Calculated properties

According to PBE, cubic barium strontium titanium oxide BaSrTi₂O₆ (Fm3̄m, no. 225) (-1% uniaxial strain parallel to [001]) has a density of 5.476 g/cm³, a mean distance to the nearest neighbour of 2.152 Å, a shortest distance from O to its first shell of neighbours of 1.975 Å, a longest distance from O to its first shell of neighbours of 2.000 Å and a mean transverse strain of 0.260 %.

At the PBEsol level, rhombohedral manganese nickel cadmium antimonide Mn₂NiCdSb₂ (R3m, no. 160) shows a formation energy of 0.2 eV per atom.

At the PBE level, WC-type NbN shows an elastic constant C33 of 761.9 GPa, an elastic constant C44 of 213.9 GPa, a Poisson's ratio (Hill average) of 0.223, a longitudinal speed of sound in a polycrystal of 8.587 km/s, a transverse speed of sound in a polycrystal of 5.129 km/s and an elastic Debye temperature of 761.2 K. When NbN (hexagonal epsilon-NbN, P63/mmc) is measured, the Poisson's ratio is 0.272 (ceramic, 300 K, ultrasonic interferometry), the longitudinal speed of sound is 8.77 km/s (ceramic, 300 K, ultrasonic interferometry), the transverse speed of sound is 4.91 km/s (ceramic, 300 K, ultrasonic interferometry) and the Debye temperature is 738 K (ceramic, 300 K, from elastic constants, ultrasonic interferometry).

At the RPBE level, triclinic Ga₃Al₃AsP₅ (P1, no. 1) (remark: doubtful) shows a mean electron effective mass of 0.48 electron masses.

According to PBE, trigonal CsK₂ScV₂O₈ (P3̄m1, no. 164) (-1% uniaxial strain parallel to [112̄0]) has a volume of 17 Å³ per atom.

According to PET-OMAD-S (machine-learned potential), trigonal cadmium mercury telluride CdHgTe₂ (P3m1, no. 156) (ε = -3% along [112̄0], all other strain components zero) has an energy relative to the unstrained cell of 5.731 meV/atom and a uniaxial stress, positive in tension of -1.818 GPa.

At the r2SCAN level, WMoC2 (Pmm2) (-0.8% uniaxial strain along [010]) shows a lattice constant a of 2.834 Å, a lattice constant b of 2.893 Å, a lattice constant c of 5.062 Å, a density of 12.15 g/cm³, a mean distance to the nearest neighbour of 2.194 Å and a shortest distance from W to its first shell of neighbours of 2.193 Å.

According to PBEsol, orthorhombic tin germanide SnGe₉ (Imm2, no. 44) (under 2 GPa) has a lattice constant a of 4.042 Å, a lattice constant b of 20.22 Å, a lattice constant c of 5.714 Å, a density of 5.495 g/cm³, a mean distance to the nearest neighbour of 2.454 Å and a shortest distance from Sn to its first shell of neighbours of 2.572 Å.

At the PBEsol level, cubic cobalt zinc chromium oxide CoZnCr₄O₈ (F4̄3m, no. 216) shows a net magnetic moment of 1.1 μB per atom.

According to r2SCAN, rhombohedral HfGeSi₄N₈ (R3m, no. 160) ((101̄0) in-plane biaxial strain of -2%) has a hole mass (harmonic mean over directions) of 0.701 m_e.

According to PET-MAD-S 1.6+D3(BJ) (machine-learned potential), wurtzite GaSb ((0001) in-plane biaxial strain of +1.2%) has an energy relative to the unstrained cell of 3.095 meV/atom and a mean in-plane stress, positive in tension of 1.424 GPa.

At the WC level, Nb3WO8 (C2/m) (-2.25% biaxial strain in the (001) plane, other dimensions held) shows a density of states within about 0.4 eV of the Fermi level of 0.417 states/eV per atom.

According to PBE, tetragonal GeSc₂Se₂Te₂ (I4̄m2, no. 119) ((001) in-plane biaxial strain of -0.8%) has an energy relative to the unstrained cell of 1.851 meV/atom and a mean in-plane stress, positive in tension of -1.213 GPa.

At the SevenNet-0 (machine-learned potential) level, tetragonal scandium yttrium aluminum arsenide ScYAl₂As₄ (I4/mmm, no. 139) shows a bulk modulus of 83 GPa.

According to PBE, monoclinic Ru-Co-Ni compound RuCo₅Ni (Cm, no. 8) (-2.4% uniaxial strain parallel to [010]) has a longest distance from Ni to its first shell of neighbours of 2.538 Å and a mean transverse strain of 0.785 %.

At the PBE level, TmPrFe10 (Pmmm) shows a lattice constant a of 3.944 Å, a lattice constant b of 5.047 Å and a lattice constant c of 8.719 Å.

According to PET-OMAD-S (machine-learned potential), hexagonal beryllium hafnium aluminum antimonide Be₂Hf₂AlSb (P6̄m2, no. 187) ((0001) in-plane biaxial strain of +1.6%) has a volume of 16 Å³ per atom.

At the GFN1-xTB (tight binding) level, orthorhombic Ti₃SiO₈ (Cmmm, no. 65) (applied [010]–[100] shear of +2.4%) shows a hole mass (harmonic mean over directions) of 0.987 m_e, an energy relative to the unstrained cell of 1.081 meV/atom and a shear stress of 1.612 GPa.

At the LDA level, rhombohedral ZrSiC₂ (R3m, no. 160) (+1.5% uniaxial strain parallel to [0001]) shows a theoretical smallest direct gap of 0.893 eV.

At the PBEsol level, monoclinic hafnium tin oxide HfSn₃O₈ (Pm, no. 6) (constrained to the HfTi₃O₈ lattice) shows a mean distance to the nearest neighbour of 1.966 Å and a mean distance from the Sn site to its 5 nearest neighbours of 2.015 Å.

At the PBEsol level, cubic Li-Ni-Al compound LiNiAl₂ (Fm3̄m, no. 225) shows a density of states within about 0.2 eV of the Fermi level of 0.248 states/eV per atom and a mean Fermi velocity of 9.372 10⁵ m/s.

According to PBE, H2InCrO4 (Pm) has a lattice constant a of 4.500 Å, a lattice constant b of 3.164 Å, a lattice constant c of 5.149 Å, a density of 5.274 g/cm³, a mean distance to the nearest neighbour of 1.414 Å and a β of the conventional cell of 90.45 °.

At the r2SCAN level, orthorhombic Hf₃N₂O₃ (Cmcm, no. 63) shows a mean electron effective mass of 1.25 electron masses.

At the PBEsol level, tetragonal lithium iron telluride Li₂FeTe₂ (P4̄m2, no. 115) (FM ordering) shows a net magnetic moment of 0.8 μB per atom.

At the PBE+D3(BJ) level, trigonal Pb₃Ge₂Si (P3m1, no. 156) shows a theoretical band gap of 0.0 eV.

At the PBE level, rhombohedral hafnium titanium carbide HfTiC₂ (R3̄m, no. 166) ((0001) in-plane biaxial strain of -1.5%) shows a density of states within about 0.2 eV of the Fermi level of 0.149 states/eV per atom, an energy relative to the unstrained cell of 8.950 meV/atom and a mean in-plane stress, positive in tension of -8.252 GPa.

According to SCAN, rutile VO₂ ((001) in-plane biaxial strain of -0.5%) (remark: doubtful) has a theoretical band gap of 0.0 eV. As measured, unstrained VO2 (P21/c) has a band gap of 0.7 eV (300 K).

According to r2SCAN, rhombohedral magnesium cadmium mercury selenide Mg₂Cd₄HgSe₇ (R3m, no. 160) has a theoretical smallest direct gap of 0.783 eV.

At the PBEsol level, Mo3CrN4 (C2/m) shows a density of states within about 0.4 eV of the Fermi level of 0.537 states/eV per atom and a largest spin moment on one atom of 0.962 μB.

According to PBE, orthorhombic lead zirconium tin oxide Pb₂ZrSnO₆ (Pmm2, no. 25) (ε = +1.5% along [100], all other strain components zero) has an energy relative to the unstrained cell of 1.989 meV/atom and a uniaxial stress, positive in tension of 3.221 GPa.

According to HSE06@PBE, MgZnO2 (C2/m) has a theoretical smallest direct gap of 4.027 eV. In the lab, MgZnO2 (alloy, P63mc) shows a band gap of 4.5 eV (film).

According to rVV10, trigonal vanadium molybdenum chloride VMoCl₆ (P3̄1m, no. 162) ((101̄0) in-plane biaxial strain of +1%) has a net magnetic moment of 0.5 μB per atom.